Computed values

When scandium orthotantalate (ScTaO4) (space group No. 7) is calculated with TPSS (remark: doubtful: it includes the strain energy of another functional's geometry), the E_f is -3.20 eV/atom.
When indium gallium phosphide (InGa2P3) (space group No. 156) is calculated with PBEsol, the E_f is -0.31 eV/atom.
We ran PET-OMat-S (machine-learned potential) on a two-dimensional structure of Sn2Se3S and found that its E_f is -0.35 eV/atom.
When gallium aluminum arsenide (Ga5AlAs6) (space group No. 8) is calculated with PET-OMat-S (machine-learned potential), the E_f is -0.35 eV/atom.
We ran PET-OMat-S (machine-learned potential) on SnSi2CGe2 (space group No. 156) and found that its E_f is 0.42 eV/atom.
When SnGe4Pb (space group No. 156) is calculated with PBE (remark: doubtful: it includes the strain energy of another functional's geometry), the E_f is 0.13 eV/atom.
We ran PBEsol on Li3Zn (space group I4/mmm) and found that its E_f is -0.08 eV/atom.
When YSiGeTaO8 (space group No. 119) is calculated with r2SCAN, the E_f is -2.93 eV/atom.
We ran PBEsol on scandium gallium aluminum oxide (ScGaAl2O6) (space group No. 146) and found that its E_f is -2.94 eV/atom.
We ran PBEsol on HgZn3S2Te2 (space group P3m1) and found that its E_f is -0.39 eV/atom.
When Sb2SSeTe (space group No. 160) is calculated with optB88-vdW, the E_f is -0.30 eV/atom.
When tricobalt nitride (Co3N) (space group No. 182) is calculated with PBE (remark: doubtful), the E_f is 0.11 eV/atom.
When beta-stannous selenide is calculated with PBE (remark: doubtful: it includes the strain energy of another functional's geometry), the E_f is -0.43 eV/atom. In the lab, it shows a formation enthalpy of -94.5 kJ/mol (β, 298 K).
When yttrium scandium gallium nitride (YSc2Ga2N5) (space group No. 166) is calculated with PBE, the E_f is -1.04 eV/atom.
When Ru4GeSi3 (space group No. 146) is calculated with r2SCAN, the E_f is -0.55 eV/atom.
We ran PET-MAD-S 1.6 (machine-learned potential) on Cu3S2Se (space group No. 156) and found that its E_f is -0.26 eV/atom.
We ran PET-OMat-S (machine-learned potential) on B11 TiCu and found that its E_f is -0.15 eV/atom. In experiments on it, the formation enthalpy is -0.1153 eV/atom (calorimetry).
We ran PBE on barium aluminum zirconium oxide (BaAl2ZrO6) (space group No. 123) and found that its E_f is -2.85 eV/atom.
When SrNbAsO6 (space group P312) is calculated with SCAN, the E_f is -2.47 eV/atom.
We ran PBEsol on TiNi2Sb (space group P63/mmc) and found that its E_f is -0.47 eV/atom.
We ran SevenNet-0 (machine-learned potential) on Li2TaNbP2I2 (space group P-6m2) and found that its E_f is -0.56 eV/atom.
We ran PBE on scandium yttrium aluminum nitride (ScYAl2N4) (space group No. 10) (remark: doubtful: it includes the strain energy of another functional's geometry) and found that its E_f is -1.31 eV/atom.
We ran PET-OMat-S (machine-learned potential) on intermetallic MgScAgTl (space group No. 216) and found that its E_f is -0.25 eV/atom.
When SrCaO2 (space group P-6m2) is calculated with r2SCAN+D3(BJ), the E_f is -3.01 eV/atom.